We ran vdW-DF3-opt2 on tantalum ditelluride (P63mc) and found that its volume is 26.3 Å³ per atom. In the lab, TaTe2 (C2/m) shows a volume of 26.32 Å³/atom (diffraction).

We ran DFT-HSE06 on MgAl2SiN4 (Pmn21) and found that its volume is 10.5 Å³ per atom.

When Gd3GaO6 (R-3) is calculated with DFT-r2SCAN, the volume is 14.0 Å³ per atom. In the lab, Gd3GaO6 (Cmc21) shows a volume of 13.89 Å³/atom (diffraction).

We ran DFT-r2SCAN on Sc3Ni4Ge2Si2 (Immm) and found that its volume is 14.6 Å³ per atom.

When ordered Ga0.5Al0.5O (R-3m) is calculated with DFT-r2SCAN, the volume is 10.3 Å³ per atom.

When La6Ir2O (P21/c) is calculated with DFT-r2SCAN, the volume is 27.7 Å³ per atom.

When Bi2Sn4Se7 (C2/m) is calculated with r2SCAN+rVV10, the volume is 28.4 Å³ per atom.

When LiMgAlH6 (P321) is calculated with r2SCAN+rVV10, the volume is 8.7 Å³ per atom.

We ran rev-vdW-DF2 on Ca2Ga2Br (P63/mmc) and found that its volume is 25.2 Å³ per atom.

When Hf3GeO8 (I-42m) is calculated with r2SCAN+rVV10, the volume is 10.7 Å³ per atom.

When CuCd2BO4 (I-42m) is calculated with DFT-HSE06, the volume is 11.8 Å³ per atom.

We ran r2SCAN+U on nickel tellurite (Pnma) and found that its volume is 11.7 Å³ per atom.

We ran r2SCAN+rVV10 on Er2CTe (R-3m) and found that its volume is 21.2 Å³ per atom.

When Cs3Mo2O7Br (P63/mmc) is calculated with DFT-r2SCAN, the volume is 22.9 Å³ per atom. Experiment gives it a volume of 22.49 Å³/atom (293 K, diffraction).

When ScPtSn (P-62c) is calculated with DFT-r2SCAN, the volume is 19.4 Å³ per atom. As measured, ScPtSn (P-62c) has a volume of 19.13 Å³/atom (diffraction).

We ran r2SCAN+rVV10 on BeAl2SiN4 (Pc) and found that its volume is 9.3 Å³ per atom.

We ran DFT-r2SCAN on HfZrP (Pnma) and found that its volume is 18.4 Å³ per atom.

We ran DFT-r2SCAN on SrAl2As2O7 (R32) and found that its volume is 15.4 Å³ per atom.

When strontium yttrium tantalate (I4/m) is calculated with r2SCAN+rVV10, the volume is 14.0 Å³ per atom. In the lab, Sr2YTaO6 (P21/c) shows a volume of 14.04 Å³/atom (293 K, diffraction).

When LiMgIn (P3m1) is calculated with DFT-r2SCAN, the volume is 20.7 Å³ per atom.

When BaCu3As2 (C2/m) is calculated with DFT-r2SCAN, the volume is 19.4 Å³ per atom.

We ran DFT-r2SCAN on HfTi5N5 (C2/m) and found that its volume is 10.8 Å³ per atom.

When La4Ti3O12 (R-3) is calculated with HSEsol, the volume is 11.9 Å³ per atom. Experimentally, La4Ti3O12 (R-3) has a volume of 12.33 Å³/atom (diffraction).

When Co7Ni3 (Amm2) is calculated with DFT-PBEsol, the volume is 10.4 Å³ per atom.